DFT results

Formula, Symmetry, System, Theory, Remark, Result, experiment
AsCu2NaS4, Pmn2_1, -, r2SCAN meta-GGA, -, bulk modulus 58 GPa, -
CaFe3Ti4O12 (calcium iron titanium oxide), R3, -, HSE06 hybrid DFT, the magnetic order is undecided, largest atomic moment 3.45 μB; magnetisation 0.68 T; lead of parallel spins over the best other order 0.0 meV per magnetic atom, "CaFe3Ti4O12 (Im-3): ordered moment 3.78 μB (for Fe, 1.5 K, neutron powder diffraction)"
Na2O2 (disodium peroxide), P-62m, -, r2SCAN meta-GGA, -, bulk modulus 57 GPa, -
intermetallic W2MoTc, Fm-3m, -, DFT (PBEsol), -, density 15.35 g/cm³; energy above competing phases 35 meV/atom; states at Fermi level 0.78 per eV per atom, -
CuAuAl2Te4 (copper gold aluminum telluride), I-42m, element: Cu, "r2SCAN+rVV10, harmonic", -, "lowest optical phonon at Γ (negative if imaginary) by r2SCAN 36 cm⁻¹; highest phonon at Γ without the LO shift by r2SCAN 340 cm⁻¹; lowest phonon among the waves that double the cell (negative if imaginary) by r2SCAN 22 cm⁻¹; most imaginary phonon (negative, or 0 if there is none) by r2SCAN 0 cm⁻¹; top of the phonon spectrum by r2SCAN 354 cm⁻¹; mean phonon frequency by r2SCAN 150 cm⁻¹", -
GaGe2SbTe6, P1, -, r2SCAN+rVV10, -, lattice thermal conductivity in its best direction at 300 K by the Boltzmann equation in r2SCAN 0.68 W/(m K), -
MnIr2Al3, P-3m1, -, r2SCAN meta-GGA, -, formation energy -0.8 eV/atom, -
chalcopyrite BCuSe2, I-42d, temperature: 300, r2SCAN meta-GGA, -, lattice thermal conductivity along c at 300 K by the Boltzmann equation in r2SCAN 7.99 W/(m K), -
Ge2TeI2, R-3m, (0001) surface, r2SCAN meta-GGA, -, ionization energy 5.6 eV, -
K18Pr16Se3S32, P2, -, r2SCAN+rVV10, -, bulk modulus 42 GPa, -
spinel GeN4Si2, -, -, DFT (PBEsol), -, volume 9 Å³/atom, -
KMg4S2Se4Y, P-3m1, -, r2SCAN meta-GGA, -, volume 26 Å³/atom, -
YSnRuO6 (yttrium tin ruthenium oxide), Pna2_1, -, r2SCAN meta-GGA, -, volume 12 Å³/atom, -
MgW6O12 (magnesium tungsten oxide), R3, -, r2SCAN meta-GGA, -, net magnetic moment 0.0 μB/atom, -
Na3TaNb2O6 (sodium tantalum niobium oxide), P-6m2, -, HSE06 hybrid DFT, -, computed least direct gap 2.24 eV, -
TaBO4 (tantalum orthoborate), I4_1/amd, -, r2SCAN meta-GGA, -, net magnetic moment 0.0 μB/atom, -
YInAl, P63/mmc, -, r2SCAN meta-GGA, -, shear modulus 47 GPa; Young's modulus 115 GPa, -
Ba3Si4H2, C2/c, -, r2SCAN meta-GGA, -, formation energy -0.5 eV/atom, -
BaO, P63/mmc, -, r2SCAN meta-GGA, -, bulk modulus 61 GPa, BaO (Fm-3m): bulk modulus 72 GPa (powder)
intermetallic LiNbGa2 (311) surface, P4/mmm, -, DFT (PBEsol), -, surface energy 1.7 J/m2, -
intermetallic ScTiOs2, Fm-3m, -, DFT (PBEsol), -, volume 15 Å³/atom, -
Tl2TiSi3O9, P63/m, temperature: 300, Boltzmann equation in the hybrid HSE06, -, "mean width of the phonons, as a share of their frequency, in HSE06 at 300 K 10.1 %", -
Ta2C (ditantalum carbide), Pnnm, -, "r2SCAN, for the best-conducting or the mean polarisation", above a zero of ε1 at 0.63 eV that is too damped to count, energy of the lowest plasmon for the best-conducting or the mean polarisation 22.40 eV, -
Ti2In5, P4/mbm, -, r2SCAN meta-GGA, -, largest atomic moment 0.80 μB; magnetisation 0.00 T; size of the spin polarisation at Fermi level 0.00 %; lead of parallel spins over the best other order -14 meV per magnetic atom, -